planar-constrained hexagonal h-AlN with 16.7% of the cations replaced by Gd, epitaxially strained to the (0001) plane of the wurtzite phase at -1% biaxial strain, single Al₄₀Gd₈N₄₈ SQS by r2SCAN (remark: not checked against measurements) → lattice constant a 3.200 Å, lattice constant c 4.924 Å
indium-doped AlN, rocksalt phase, doping level 25% of cation sites, 0 GPa, Al₃₆In₁₂N₄₈ quasirandom supercell, single configuration by PBEsol (remark: not checked against measurements) → lattice constant a 4.229 Å
rocksalt-structured GaN with 4.17% of its cation sites taken by Ca and 4.17% by Ti, 0 GPa, Ga₄₄Ca₂Ti₂N₄₈ quasirandom supercell, single configuration by PBEsol (remark: not checked against measurements) → lattice constant a 4.251 Å
CaPd₂Ge₂ [I4/mmm] by r2SCAN → lattice constant a 4.296 Å, lattice constant c 10.154 Å; vs experimental value: a = 4.322, c = 9.967 Å (ThCr2Si2-type tetragonal, 300 K, powder XRD)
wurtzite Al₀.₆₇Sc₀.₃₃N with Be on 8.33% of the cation sites and O on 8.33% of the anion sites, 0 GPa, Al₂₈Sc₁₆Be₄N₄₄O₄ quasirandom supercell, single configuration by r2SCAN+rVV10 (remark: not checked against measurements) → lattice constant a 3.255 Å, lattice constant c 4.948 Å
wurtzite AlN with 8.33% B on the cation sublattice, (0001) film, +3% epitaxial strain, one Al₄₄B₄N₄₈ SQS supercell by r2SCAN (remark: not checked against measurements) → lattice constant a 3.157 Å, lattice constant c 4.823 Å
rock salt AlN with Ca on 16.7% of the cation sites and Si on 16.7% of the cation sites, stress-free, one quasi-random Al32Ca8Si8N48 cell by LDA (remark: not checked against measurements) → lattice constant a 4.173 Å
wurtzite AlN with 25% Er on the cation sublattice, 0 GPa, Al₃₆Er₁₂N₄₈ quasirandom supercell, single configuration by LDA (remark: not checked against measurements) → lattice constant a 3.254 Å, lattice constant c 5.058 Å
HfO₂:La (Pca2₁, 12.5% cation-site substitution, 3.12% of O sites vacant for charge balance), (001) film, 0% epitaxial strain, one Hf₂₈La₄O₆₂ SQS supercell by r2SCAN+rVV10 (remark: not checked against measurements) → lattice constant a 5.269 Å, lattice constant b 5.094 Å, lattice constant c 5.143 Å
LaPd₂In [P6₃/mmc] by r2SCAN → lattice constant a 4.662 Å, lattice constant c 9.395 Å; vs experimental value: a = 4.649, c = 9.362 Å (powder X-ray diffraction)
Ruddlesden-Popper phase Sr₃Sn₂O₇, SG Cmc21, stress = 0, ideal RP axes a ≤ b by PBEsol → lattice constant a 4.062 Å, lattice constant b 4.062 Å, lattice constant c 20.589 Å, volume per formula unit 169.82 Å³
wurtzite AlN with 8.33% In on the cation sublattice, 0 GPa, Al₄₄In₄N₄₈ quasirandom supercell, single configuration by r2SCAN+rVV10 (remark: not checked against measurements) → lattice constant a 3.138 Å, lattice constant c 5.037 Å